Simulation summary

Compound, Space group, System, observed, Theory, Remark, Result
IrCo, "R-3m, rhombohedral", (0001)-plane biaxial strain: -1.6%, -, PBEsol, -, lattice parameter a 2.593 Å; c 12.52 Å; mass per unit volume 17.17 g cm⁻³; average nearest-neighbor distance 2.567 Å; shortest Ir–neighbor distance in the first coordination shell 2.567 Å; distance from Ir to its farthest first-shell neighbor 2.593 Å
In5Al3P8, "R3m, rhombohedral", "R3m-ordered, unlike-pair fraction 25%", -, PBEsol, -, lattice parameter a 4.046 Å; c 79.40 Å; mass per unit volume 3.995 g cm⁻³; average nearest-neighbor distance 2.445 Å
TaNbO5, Pmn21, -1.5% biaxial strain in the (001) plane, -, PBEsol, -, lattice parameter a 3.776 Å; unit cell dimension b 3.842 Å; c 13.12 Å; mass per unit volume 6.173 g cm⁻³; average nearest-neighbor distance 1.893 Å; shortest O–neighbor distance in the first coordination shell 1.825 Å
Sc2Te3, "C2/c, monoclinic", (001)-plane biaxial strain: +1%, -, PBEsol, doubtful, lattice parameter a 9.830 Å
FePtPdNi, "Pmmm, orthorhombic", -, -, PBEsol, -, lattice parameter a 3.623 Å; unit cell dimension b 3.786 Å; c 3.806 Å; mass per unit volume 13.23 g cm⁻³; average nearest-neighbor distance 2.620 Å
ZrTiO4, "P4/nbm, tetragonal", -, "ZrTiO4 (orthorhombic, Pbcn): density = 5.15 g/cm³ (theoretical density from unit cell)", PBE, -, lattice parameter a 5.129 Å; c 4.912 Å; mass per unit volume 5.220 g cm⁻³; average nearest-neighbor distance 1.932 Å
NbMoN2, P-3m1, +3% biaxial strain in the (0001) plane, -, PBEsol, -, lattice parameter a 3.017 Å; c 10.69 Å; mass per unit volume 8.549 g cm⁻³; average nearest-neighbor distance 2.187 Å; shortest Mo–neighbor distance in the first coordination shell 2.173 Å; distance from Mo to its farthest first-shell neighbor 2.183 Å
InGa3N4, "P-4m2, tetragonal", -, -, PBEsol, -, lattice parameter a 3.255 Å; c 9.292 Å; mass per unit volume 6.409 g cm⁻³; average nearest-neighbor distance 1.979 Å; shortest N–neighbor distance in the first coordination shell 1.954 Å; distance from N to its farthest first-shell neighbor 2.130 Å
FeB-type TiSi, -, under 2.5 GPa pressure, "TiSi (Pnma): a = 6.55, b = 3.64, c = 4.99 Å (published cell of synthetic TiSi, on the paper's own axes); TiSi (Pnma) at ambient pressure: density = 4.32 g/cm³ (X-ray)", PBEsol, -, lattice parameter a 6.412 Å; unit cell dimension b 3.606 Å; c 4.941 Å; mass per unit volume 4.416 g cm⁻³; average nearest-neighbor distance 2.456 Å; shortest Si–neighbor distance in the first coordination shell 2.380 Å
YScAlN3, "P3m1, trigonal", uniaxial strain ε = +2.4% along [1-100], -, LDA, -, lattice parameter a 3.207 Å; c 7.627 Å; mass per unit volume 5.041 g cm⁻³; average nearest-neighbor distance 2.181 Å; shortest Y–neighbor distance in the first coordination shell 2.326 Å; distance from Y to its farthest first-shell neighbor 2.351 Å
TaW2MoS8, "P-6m2, hexagonal", (0001)-plane biaxial strain: -1%, -, PBE+D3(BJ), -, lattice parameter a 3.158 Å; c 24.16 Å; mass per unit volume 7.171 g cm⁻³; average nearest-neighbor distance 2.414 Å; shortest W–neighbor distance in the first coordination shell 2.408 Å; distance from W to its farthest first-shell neighbor 2.408 Å
HfZrTiO6, "P3m1, trigonal", -, -, LDA, -, lattice parameter a 3.503 Å; c 8.426 Å; mass per unit volume 7.668 g cm⁻³; average nearest-neighbor distance 2.088 Å